At the r2SCAN level, rhombohedral Pt₃Ca₂ (space group No. 166) shows an average volume per atom of 21.0 Å³ per atom.
At the PBE level, orthorhombic Ca₂BaTe₃ (space group No. 63) shows a total magnetic moment per atom of 0.00 Bohr magnetons per atom.
According to r2SCAN, monoclinic CuAgCs₂O₂ (space group No. 14) has a heat of formation of -0.96 eV per atom.
According to r2SCAN, LaRe2Ni9 (space group R-3m) has a crystallographic density Dx of 11.30 g/cc, a decomposition energy (negative if stable) of 141 meV per atom, a cohesive energy per atom of 5.08 eV per atom and an electronic density of states at the Fermi level N(EF) of 0.78 per eV per atom.
At the HSE06 level, orthorhombic MoRbF₄ (space group No. 36) shows a calculated Eg^dir of 4.23 eV.
According to HSE06, rhombohedral KBe₂BO₃F₂ (space group No. 167) has a calculated Eg^dir of 8.13 eV. Experimentally, KBe2BO3F2 (R32) has an optical gap of 8.45 eV (UV absorption edge).
According to r2SCAN+U, NiMn2O6 (space group P42/mnm) has a crystallographic density Dx of 5.41 g/cc and a decomposition energy (negative if stable) of 130 meV per atom.
At the RPBE level, monoclinic Sn₃Hf₇O₂₀ (space group No. 7) (compare: mixture) shows a V0 (RPBE) of 12.78 Å³ per atom and a formation energy computed using the RPBE functional of -2.705 eV per atom.
At the HSEsol level, tetragonal AlNaSiS₄ (space group No. 82) shows a calculated electronic band gap of 5.05 eV.
At the r2SCAN level, BeAs2 (space group I41/amd) shows a heat of formation of -0.22 eV per atom.
According to r2SCAN, trigonal ThCdBr₆ (space group No. 163) has a crystallographic density Dx of 4.66 g/cc, a decomposition energy (negative if stable) of 29 meV per atom and a cohesive energy per atom of 3.49 eV per atom.
At the r2SCAN+U, with Eu³⁺ and U = 5 eV level, orthorhombic Hf₂EuNaO₆ (space group No. 65) (U: 5, valence: 3) shows an Eg (r2SCAN+U, 4f electrons included) of 0.00 eV.
At the r2SCAN level, CsNaS (space group P63/mmc) shows a compression modulus of 21 GPa.
At the PBEsol+DMFT at 600 K, paramagnetic level, trigonal Ta₂NiSr₃O₉ (space group No. 164) shows a maximum root-mean-square z component of the instantaneous local moment in DMFT of 1.90 μ_B, a largest persistent on-site moment along one axis in the paramagnetic DMFT solution of 1.9 μ_B and a calculated energy gap of the paramagnetic state from dynamical mean-field theory of 3.4 eV.
At the mBJ level, CsCuSe (space group P63/mmc) shows a calculated difference between the lowest direct gap and the fundamental band gap in mBJ of 0.07 eV.
According to r2SCAN, triclinic W₃Sr₂K₂O₁₂ (space group No. 1) has a heat of formation of -2.62 eV per atom.
At the r2SCAN+U level, FeCrO4 (space group I41md) (remark: the magnetic order is undecided) shows a maximum magnetic moment on an individual atom of 3.63 μ_B, a magnetization of 1.21 T, a magnitude of the spin polarization at the Fermi level of 100 % and an E(lowest non-FM order) − E(FM) of 2.1 meV per magnetic atom.
At the r2SCAN level, rhombohedral Cr₄Na₃O₈ (space group No. 166) shows a crystallographic density Dx of 4.21 g/cc, a decomposition energy (negative if stable) of 17 meV per atom, a cohesive energy per atom of 4.93 eV per atom and an electronic density of states at the Fermi level N(EF) of 0.13 per eV per atom.
At the derived from the RPA on formation and cohesion (on PBEsol's orbitals) level, trigonal In₃Pt₂ (space group No. 164) shows a RPA-calculated compound formation energy ΔEf per In of -0.91 eV.
According to r2SCAN+rVV10, trigonal Zn₂CaP₂ (space group No. 164) has a crystallographic density Dx of 4.11 g/cc, a decomposition energy (negative if stable) of -105 meV per atom and a cohesive energy per atom of 3.38 eV per atom.
At the r2SCAN level, orthorhombic U₃P₂S₄ (space group No. 59) (remark: the magnetic order is undecided) shows a maximum magnetic moment on an individual atom of 2.32 μ_B, a magnetization of 0.49 T, a magnitude of the spin polarization at the Fermi level of 85 % and an E(lowest non-FM order) − E(FM) of 2 meV per magnetic atom.
At the r2SCAN+rVV10 level, monoclinic Al₂AgTe₃Br (space group No. 8) shows a total magnetic moment per atom of 0.00 Bohr magnetons per atom.
According to r2SCAN with spin-orbit coupling, CsCaBi (space group P4/nmm) has a r²SCAN spin-splitting energy ΔE at the VBM of 0.000 meV, a r2SCAN-calculated Rashba SOC parameter α of the VB edge of 0.00 eV Å, a CB-edge spin splitting Δc from r2SCAN of 0.000 meV, a r²SCAN conduction-band-edge Rashba constant of 0.00 eV Å and a valley splitting energy at the top of the valence band with the r2SCAN meta-GGA of 0.000 meV.
According to r2SCAN, tetragonal Ta₂Ac₂Ca₃N₆ (space group No. 139) has an average volume per atom of 19.5 Å³ per atom.
At the r2SCAN+D4 level, RhO2H (space group P213) shows a heat of formation of -1.01 eV per atom.
According to PBE, orthorhombic Pr₂NCl₃ (space group No. 72) has an average volume per atom of 24.8 Å³ per atom.
At the HSE06 level, tetragonal SnBaF₄ (space group No. 129) shows a calculated electronic band gap of 4.40 eV.
At the r2SCAN level, monoclinic TaFeO₄ (space group No. 12) shows a crystallographic density Dx of 6.52 g/cc and a cohesive energy per atom of 6.46 eV per atom.
At the r2SCAN level, hexagonal MnScSi (space group No. 189) shows a compression modulus of 97 GPa.
At the r2SCAN level, trigonal Al₂ZnS₄ (space group No. 156) shows a crystallographic density Dx of 2.98 g/cc, a decomposition energy (negative if stable) of 119 meV per atom and a cohesive energy per atom of 4.01 eV per atom. Experimentally, Al2ZnS4 (wurtzite, P63mc) has a density of 2.65 g/cm³ (direct experimental density, not x-ray).
At the r2SCAN+U level, monoclinic Zr₂NiNaF₁₁ (space group No. 12) shows a maximum magnetic moment on an individual atom of 1.77 μ_B, a magnetization of 0.00 T and an E(lowest non-FM order) − E(FM) of -1 meV per magnetic atom.
At the r2SCAN+U level, Er2CoPa4O14 (space group C2/m) (remark: 4f moments left out) shows a total magnetic moment per atom of 0.00 Bohr magnetons per atom.